Relaxed structures from a DFT study of BAs (F-43m) with Zn on 6.25% of the B sites (2.3×10²¹ cm⁻³); periodic array of neutral dopants, at the undoped r2SCAN lattice

They can include metastable forms, forms that only their symmetry keeps from distorting, and reference structures, such as a clean host or a free molecule. Many lattices were held, and may come from another functional.

A doped cell (ZnB15As16), relaxed in r2SCAN on the undoped crystal's lattice:
{"group": "I-43m", "cell": {"a": 9.569}, "sites": [["As", "8c", 0.1369, 0.1369, 0.1369], ["As", "24g", 0.1227, 0.1227, 0.6251], ["B", "6b", 0, 0, 0.5], ["B", "24g", 0.0013, 0.2534, 0.2534], ["Zn", "2a", 0, 0, 0]]}
